Calculated properties

BaSrPdO₃ (Imm2) by DFT (PBEsol) => formation enthalpy -2.1 eV atom⁻¹
La₂FeAlO₆ (P4/mmm) by TPSS => N(E) within ~0.2 eV of EF 0.259 states/eV per atom, degree of spin polarisation around EF -57.24 %
Pt₃NiAl₄ (R3) by vdW-DF2 => formation enthalpy -0.9 eV atom⁻¹
YNi₅ (P6/mmm), under biaxial strain of +3% in the (0001) plane, other dimensions fixed by WC => net spin moment 0.2 μ_B/atom
yttrium orthoaluminate (R3m) by hybrid DFT (HSE06) => computed lowest direct bandgap 5.279 eV
molybdenum ditelluride, 2D sheet by HSE06@PBE => computed lowest direct bandgap 1.652 eV
purple plague (AuAl₂) (Fm-3m), uniaxial strain ∥ [001]: -1.6% by DFT (PBEsol) => N(E) within ~0.2 eV of EF 0.300 states/eV per atom, ⟨vF⟩ 10.95 10⁵ m/s, strain energy per atom 1.079 meV/atom, uniaxial tensile stress (negative in compression) -1.270 GPa
Ca2PI (R-3m), -1.2% uniaxial strain along [11-20] by PBE+D3(BJ) => mean atomic volume 28 Å³/atom; vs expt.: unstrained Ca2PI (R-3m): volume 29.75 Å³/atom (diffraction)
YSc2InN4 (Pmm2), +2.4% biaxial strain in the (001) plane, other dimensions held by SevenNet-0 (machine-learned potential) => strain energy per atom 18.82 meV/atom, mean in-plane stress σ∥ (positive = tensile) 9.470 GPa
Na₂Cd₃Te₄ (P-43m), at p = 1.5 GPa by DFT (PBEsol) (remark: doubtful) => ⟨ε∞⟩ 7.396
Cd5S3Se2 (R3m) by vdW-DF2 => harmonic mean of the directional hole effective masses 0.148 m₀
SrIrO₃ (Pm-3m), lattice parameters set to SrCoO₃ values by DFT (PBEsol) => N(E) within ~0.2 eV of EF 0.596 states/eV per atom